DFT results

* Sb<sub>2</sub>Te<sub>3</sub> in P2<sub>1</sub>/m: rev-vdW-DF2 formation energy -0.05 eV/atom; vs measured: Sb2Te3 (R-3m): formation enthalpy -59.05 kJ/mol (powder, 298 K, EMF with glycerol electrolyte)
* C<sub>4</sub>H<sub>6</sub>O<sub>2</sub>S<sub>2</sub> in P-1: r2SCAN+D3(BJ) (remark: without LO-TO splitting) top zone-centre optical mode 3153 1/cm
* C54 TiGe<sub>2</sub>, (010) in-plane biaxial strain of +1%, no out-of-plane cell relaxation: rVV10+SOC density of electronic states g(E) within roughly 0.2 eV on either side of the Fermi level 0.408 states/eV per atom, E<sub>strain</sub> 3.101 meV/atom, direction-averaged in-plane stress σ<sub>ip</sub> (positive for tension) 2.932 GPa
* ordered Cd<sub>0.4</sub>Hg<sub>0.6</sub>S in R3m, +1.2% uniaxial strain parallel to [1-100]: PET-MAD-S 1.6 (machine-learned potential) atomic volume 25.9 Å³ per atom
* Y<sub>2</sub>PbC in P6<sub>3</sub>/mmc: HISS (remark: without LO-TO splitting) top zone-centre optical mode 514 1/cm
* Mg<sub>4</sub>N<sub>2</sub>Se in Cmcm: PET-OMat-S (machine-learned potential) (remark: without LO-TO splitting) top zone-centre optical mode 591 1/cm
* Cd<sub>4</sub>SSe<sub>2</sub>Te in P-4m2, -0.5% uniaxial strain parallel to [001]: DFT-PBEsol hole eff. mass (directional harmonic avg.) 0.146 m0, E<sub>strain</sub> 0.067 meV/atom, σ (uniaxial, tension positive) -0.117 GPa
* V6Cr5Al in Immm: DFT-PBEsol Debye temperature from elastic wave velocities 466.3 K
* Ge<sub>2</sub>Sn<sub>9</sub>C<sub>5</sub> in R3m: PET-OMAD-S (machine-learned potential) lowest zone-center optical phonon frequency (negative if imaginary) -32.61 1/cm
* NiRuF<sub>6</sub> in P312: DFT (r2SCAN) magnetic moment per atom 0.50 μ_B/atom
* Ba2Sc2O5 in Pbam, at 4 GPa: hybrid DFT (HSE06) cell parameter a 5.893 Å, unit cell dimension b 11.66 Å, length of lattice vector c 3.952 Å, volumetric mass density 5.437 g cm⁻³, average nearest-neighbor distance 2.150 Å, shortest Ba nearest-neighbour distance 2.651 Å
* Ni<sub>3</sub>Bi in I4/mmm: hybrid DFT (HSE06) (remark: doubtful: it relaxed to a cell whose proportions differ from the given one's by over 8%) elastic stiffness c44 58.11 GPa